Crystal & Symmetry & Case & Theory & Remark & Result & expt. \\
\hline
orthorhombic Fe$_{8}$Pd$_{3}$Pt$_{2}$Ni$_{3}$ & Amm2 & - & DFT-PBEsol & - & density of states N(E) averaged over approximately E$_{F}$ ± 0.4 eV 0.762 states/eV per atom; DOS spin polarization near E$_{F}$ -44.44 %; largest local magnetic moment (spin contribution) 2.824 μB & - \\
monoclinic In$_{2}$GaAlSb$_{2}$As$_{2}$ & Cm & -0.8% [001] uniaxial strain & LAK & - & theoretical lowest direct bandgap 0.639 eV & - \\
Al2B3As3Sb2 & Imm2 & +3% uniaxial strain along [010] & SCAN+rVV10 & - & density of states N(E) averaged over approximately E$_{F}$ ± 0.2 eV 0.099 states/eV per atom & - \\
rhombohedral NbMoSe$_{4}$ & R3m & under 1.5 GPa & OFR2 & - & density of states N(E) averaged over approximately E$_{F}$ ± 0.2 eV 0.474 states/eV per atom & - \\
orthorhombic Cd$_{3}$MgS$_{3}$Se & Amm2 & - & r²SCANh & - & onset of the high-absorption region (α ≥ 10/μm) 3.561 eV; power reflection coefficient at 589 nm 17.97 %; refractive index n (λ = 589 nm) 2.472; extinction coefficient at 589 nm 0.001; refractive index n (λ = 193 nm) 2.940; extinction coefficient at 193 nm 1.595 & - \\
C10H6O6 & C2/c & at 6 GPa & HSE06+D3 & doubtful: two programs disagree under rVV10 & lattice constant b 6.368 angstrom; unit cell dimension c 9.464 angstrom & C10H6O6 (C2/c): a = 13.226, b = 6.747, c = 10.358 Å (296 K, X-ray diffraction, on the paper's own axes) \\
C6HF5O & Cc & - & rVV10 & doubtful & hole conductivity effective mass (directional harmonic mean) 6.414 m₀ & - \\
trigonal CaSnTeO$_{6}$ & P312 & - & MACE-MPA-0 (machine-learned potential) & without LO-TO splitting & maximum zone-center phonon frequency (no LO-TO splitting) 641 cm⁻¹ & - \\